Computed values

With hybrid DFT (HSE06), we obtain for a 2D form of H₃OF a calculated smallest direct gap of 9.001 eV.
With PBE+D3(BJ), we obtain for VTaSe₄ [#187] a volume of 20.4 Å³/atom.
With DFT (PBE), we obtain for Ba2TiSnO6 [Fm-3m] (+2.25% biaxial strain in the (110) plane) (remark: without LO-TO splitting) a highest zone-center phonon frequency of 680 cm-1.
With r2SCAN+SOC, we obtain for YSc2AlN4 [R3m] a mean electron effective mass of 0.30 m_e.
With revPBE, we obtain for CoPd₂Fe [#8] a net magnetic moment of 1.39 μB/atom.
With PBE0@PBE, we obtain for a 2D form of ZrNCl (zirconium chloronitride) (in-plane uniaxial ε = -0.75%, ⊥ shortest lattice translation) an electron affinity of 3.92 eV.
With PET-MAD-S 1.6 (machine-learned potential), we obtain for BaAl₂ZrO₆ [#11] (at 3 gigapascals) a volume of 13.4 Å³/atom.
Calculations on Nb₅O₁₂ [#5] with MACE-MPA-0 (machine-learned potential) (remark: doubtful: it relaxed to a cell whose proportions differ from the given one's by over 8%) yield a volume of 16.9 Å³/atom.
With DFT (PBEsol), we obtain for TiTaW₂Co₁₂ [#38] (+1.5% (001) biaxial strain, out-of-plane dimension fixed) a mean distance to the nearest neighbour of 2.499 Å, a shortest distance from Ti to its first shell of neighbours of 2.507 Å and a longest distance from Ti to its first shell of neighbours of 2.557 Å.
With DFT (r2SCAN), we obtain for LaYCo₆Sn₄ [#191] a calculated band gap of 0.00 eV.
Calculations on ordered Sn₀.₅Si₀.₅O₂ [#7] with DFT (PBEsol) yield a calculated smallest direct gap of 3.283 eV.
Measurements on unstrained BaTiO3 (Amm2) find a volume of 12.85 Å³/atom (diffraction). With SevenNet-0 (machine-learned potential), we obtain for orthorhombic barium metatitanate (+3% axial strain in the [010] direction) a volume of 14.0 Å³/atom.
Calculations on cubic perovskite caesium calcium chloride [#221] with PBE+D3 yield a volume of 32.0 Å³/atom.
Calculations on B₆N₅P [#8] (+1.6% (001) biaxial strain, out-of-plane dimension fixed) with rev-vdW-DF2 yield a mean distance to the nearest neighbour of 1.494 Å, a shortest distance from B to its first shell of neighbours of 1.424 Å and a longest distance from B to its first shell of neighbours of 1.503 Å.
Calculations on AlN (aluminium nitride) [#194] with DFT (PBEsol) yield a mean electron effective mass of 0.44 m_e.
With EAM (force field), we obtain for Fe2PtNi5 [Pmmm] a shear modulus (Hill average) of 63.24 GPa, a Young's modulus (Hill average) of 169.3 GPa, a Poisson's ratio (Hill average) of 0.339, a longitudinal speed of sound in a polycrystal of 4.847 km/s, a transverse speed of sound in a polycrystal of 2.394 km/s and an elastic Debye temperature of 356.7 K.